r2SCAN gives the (1 0 1) face of tetragonal MgTi2Ir2 (#127) (10.9-Å-thick slab) an electron work function of 3.76 eV. In experiments on MnGa2O4 (Fd-3m), the ordered moment is 3.6 μB (spinel, for Mn, Mn2+ on tetrahedral A sites, neutron diffraction). BLYP predicts that cubic manganese gallium oxide (#227) (remark: not the ground state) has a highest spin moment of any atom of 4.490 μB. r2SCAN gives neutral antisite aluminum on the gallium sublattice (Al_{Ga}) (site 1 of 2) in tetragonal Ir4Ga3Al (#123) (32 atoms per supercell) an average nearest-neighbor outward relaxation at the defect site of -0.012 Å and a maximum host-atom displacement Δr_max of 0.016 Å. PBEsol predicts that Ti3WGe4Si4 (P2) has a N(E) within ~0.4 eV of E_F of 0.380 states/eV per atom. In experiments on WV2O6 (P42/mnm), the ordered moment is 0.9 μB (for V, neutron powder diffraction). LDA predicts that WV2O6 (P42/mnm) has a N(E) within ~0.4 eV of E_F of 0.569 states/eV per atom, an electron spin polarization in an energy window around E_F of 60.99 % and a highest spin moment of any atom of 1.637 μB. HISS predicts that monoclinic Li2MnTeO6 (#5) has an effective mass of electrons of 2.18 m_0. Experimentally, Ti6O (P-31m) has a volume of 15.43 Å³/atom (diffraction). PBEsol predicts that orthorhombic Ti6O (#65) has a volume per atom of 14.5 Å^3/atom. r²SCAN+SOC predicts that the (11-20) face of hexagonal Sc4C2SbTe (#187) (3.4-Å-thick slab) (remark: doubtful) has a N(E) within ~0.2 eV of E_F of 0.082 states/eV per atom. PBEsol+DMFT gives the (0 0 1) face of cubic V4CuTe8 (#216) (10.7-Å-thick slab) a largest screened d-shell local moment in the paramagnetic phase of 1.897 μB and a largest equal-time local magnetic moment of any d shell of 2.499 μB. SevenNet-l3i5+D3(BJ) (machine-learned potential) gives neutral antisite platinum on the magnesium sublattice (Pt_{Mg}) in rhombohedral MgPt3O8 (#166) (48-atom simulation cell, with respect to the elemental phases) a defect formation enthalpy ΔH_f of 3.49 eV. r²SCAN+SOC predicts that the (100) surface of AuAg2 (Immm) (7.1 Å film) (remark: doubtful: it includes the strain energy of another functional's geometry) has a surface formation energy of 1.13 J/m². HSE12 predicts that the (0001) face of hexagonal VRh3 (#194) (12.8-Å-thick slab) (remark: doubtful: it includes the strain energy of another functional's geometry) has a surface formation energy of 2.62 J/m².